{"compound": "Ir2NiSi6", "space_group": "Immm", "system": "(100) slab, 5.9 Å thin film", "method": "RPBE", "workfunction [eV]": 4.62}
{"compound": "tantalum carbide (TaC)", "system": "film, in (001) orientation,, roughly 11 angstroms thick", "method": "r2SCAN", "workfunction [eV]": 3.53}
{"compound": "PtNiGe2", "space_group": "Pmn21", "system": "(100) surface, 7.2 Å film", "method": "r2SCAN", "workfunction [eV]": 4.79}
{"compound": "Mo3CrN4", "space_group": "P-6m2", "system": "(11-20) slab, 7.0 Å thin film", "method": "r2SCAN", "remark": "doubtful", "workfunction [eV]": 4.27}
{"compound": "CoSBr", "space_group": "Pmmn", "system": "nanosheet, 4-layer slab", "method": "rev-vdW-DF2", "workfunction [eV]": 5.89}
{"compound": "Nb2VN3", "space_group": "Pmn21", "system": "(100) slab, 4.4 Å thin film", "method": "RPBE", "workfunction [eV]": 3.71}
{"compound": "tantalum nitride (TaN)", "space_group": "P-62m", "system": "(10-10) slab, 16.6 Å thin film", "method": "revPBE", "workfunction [eV]": 4.28, "experimental value": "TaN (phase not stated): work function = 4.3 eV (film, approximate, gate metal)"}
{"compound": "CoPI", "space_group": "Pca21", "system": "sheet, 2 layers", "method": "rev-vdW-DF2", "workfunction [eV]": 5.10}
{"compound": "NbSnS2Se2", "space_group": "Cm", "system": "sheet, 2 layers", "method": "PW91", "workfunction [eV]": 5.57}
{"compound": "ordered Sc0.5In0.5N", "space_group": "P4/mmm", "system": "(110) slab, 6.8 Å thin film", "method": "revPBE", "workfunction [eV]": 3.56}
{"compound": "rhombohedral bismuth", "system": "(11-20) slab, 9.2 Å thin film", "method": "WC", "workfunction [eV]": 4.12, "experimental value": "Bi (R-3m): work function = 4.22 eV (relatively uncertain value, photoemission)"}
{"compound": "ordered PdGe0.5Si0.5", "space_group": "Pmn21", "system": "(100) slab, 6.9 Å thin film", "method": "PBEsol", "workfunction [eV]": 4.56}
{"compound": "AlB2-type molybdenum diboride", "system": "(11-20) slab, 9.1 Å thin film", "method": "PBEsol", "workfunction [eV]": 5.40}
{"compound": "Ti2NBr", "space_group": "P-6m2", "system": "(11-20) slab, 4.6 Å thin film", "method": "PBE", "workfunction [eV]": 3.41}
{"compound": "ordered W0.5Mo0.5Ge0.5Si1.5", "space_group": "Amm2", "system": "(010) slab, 9.1 Å thin film", "method": "PBE", "workfunction [eV]": 4.28}
{"compound": "Rb2Pd3Se4", "space_group": "Fddd", "system": "(010) slab, 11.1 Å thin film", "method": "PBEsol", "workfunction [eV]": 4.19}
{"compound": "vanadium dioxide(R)", "system": "(001) slab, 5.6 Å thin film", "method": "PBEsol", "workfunction [eV]": 4.81, "experimental value": "VO2 (P21/c): work function = 4.81 eV"}
{"compound": "PtCu5", "space_group": "Cmmm", "system": "(010) slab, 10.8 Å thin film", "method": "PBEsol", "workfunction [eV]": 4.65}
{"compound": "beta-triniobium octabromide", "system": "nanosheet, 3-layer slab", "method": "PBE+D3(BJ)", "workfunction [eV]": 4.39}
{"compound": "TaW", "system": "(100) film, about 11 Å thick, with Al for the outermost W", "method": "rev-vdW-DF2", "workfunction [eV]": 3.77}
{"compound": "ordered Hf1.5Ti0.5CN", "space_group": "P4mm", "system": "(110) slab, 9.1 Å thin film", "method": "PBE", "workfunction [eV]": 3.01}
{"compound": "ZrTiN2", "space_group": "R-3m", "system": "(11-20) surface, 9.3 Å film", "method": "PBEsol", "workfunction [eV]": 2.78}
{"compound": "W4Mo", "space_group": "R-3m", "system": "(0001) surface, 9.1 Å film", "method": "PBE", "workfunction [eV]": 4.14}
{"compound": "HfWN2", "space_group": "P-6m2", "system": "(11-20) slab, 5.8 Å thin film", "method": "r2SCAN", "workfunction [eV]": 4.21}
{"compound": "3R-niobium diselenide", "system": "nanosheet, 3-layer slab", "method": "PBEsol", "remark": "doubtful: the result may have an error that comes from the set-up or the analysis", "workfunction [eV]": 5.64, "experimental value": "NbSe2 (P63/mmc): work function = 5.9 eV"}
{"compound": "TiNbB2", "space_group": "Amm2", "system": "(010) slab, 4.9 Å thin film", "method": "r2SCAN", "workfunction [eV]": 3.95}
{"compound": "Pd2InAs", "space_group": "Pmn21", "system": "(100) slab, 5.3 Å thin film", "method": "PBEsol", "workfunction [eV]": 4.52}
{"compound": "tantalum disilicide (TaSi2)", "system": "film, in (0001) orientation,, approx. thickness 9 Å, Nb instead of the outermost Ta", "method": "PBE", "workfunction [eV]": 4.13}
{"compound": "germanium triphosphide (GeP3)", "space_group": "R-3m", "system": "(10-11) slab, 5.1 Å thin film", "method": "PBEsol", "workfunction [eV]": 4.16}
{"compound": "LaSe", "system": "(001) film, about 9 Å thick, with Lu for the outermost La", "method": "BLYP", "workfunction [eV]": 2.84}
{"compound": "CsCuCl2Br", "space_group": "Cmcm", "system": "(100) surface, 10.8 Å film", "method": "PBEsol", "workfunction [eV]": 5.44}
{"compound": "ordered NiPS1.5Te1.5", "space_group": "Cm", "system": "nanosheet, 2-layer slab", "method": "rev-vdW-DF2", "remark": "doubtful", "workfunction [eV]": 4.86}